compound & space group & case & method & V/N [Å^3/atom] & measured \\
\hline
Na$_{6}$S$_{2}$Se & No. 139 & - & HSE06 hybrid DFT & 24 & - \\
CaMgScWO$_{6}$ & No. 8 & - & DFT (PBEsol) & 11 & - \\
Ti6BSb2 & P-62m & - & MACE-MPA-0 (machine-learned potential) & 17 & - \\
BP & No. 187 & uniaxial strain ε = -3% along [1$\bar{1}$00] & rVV10 & 16 & unstrained BP (F-43m): volume 11.68 Å³/atom (diffraction) \\
Mg$_{2}$Pd$_{3}$Sb & No. 164 & -2.4% (0001) biaxial strain & OFR2 & 16 & - \\
Sc$_{3}$GeS$_{2}$ & No. 164 & - & PET-OMAD-S (machine-learned potential) & 18 & - \\
CuHfN$_{2}$ & No. 141 & - & HSE06 hybrid DFT & 11 & - \\
La2I5Br & Amm2 & - & r2SCAN+D3(BJ) & 38 & - \\